Calculated properties

crystal  space group  method  result  experimental value
BaNi2(AsO4)2  R-3  GGA-PBE  crystallographic density Dx 5.05 g cm⁻³; energy relative to the most stable decomposition products 27 meV per atom; cohesive energy 4.69 eV/atom  -
CsSnBi  Imm2  r2SCAN+rVV10  net magnetic moment μ 0.00 μB/atom  -
Ag2MnTe2  Ibam  GGA-PBE  maximum local magnetic moment 3.48 μ_B; saturation magnetisation μ_0M_s 0.00 T; absolute value of the spin polarization at EF 0.0 %; magnetic energy difference ΔE = E_other − EFM (lowest-energy other order) -322 meV per magnetic atom  -
AuSnF8  C2/m  r²SCAN  crystallographic density Dx 5.63 g cm⁻³; energy relative to the most stable decomposition products 62 meV per atom; cohesive energy 3.13 eV/atom  -
CsWCl4  P4/mmm  r2SCAN+U+rVV10  net magnetic moment μ 0.00 μB/atom  -
Cr3Si-type V3Pt  -  GGA-PBE  V/N 13.9 A^3/atom  volume 13.89 Å³/atom (diffraction)
Sr2Ni2O5  Amm2  r2SCAN+U  net magnetic moment μ 0.00 μB/atom  -
HfVAl  R-3m  r²SCAN  computed Eg 0.00 eV  -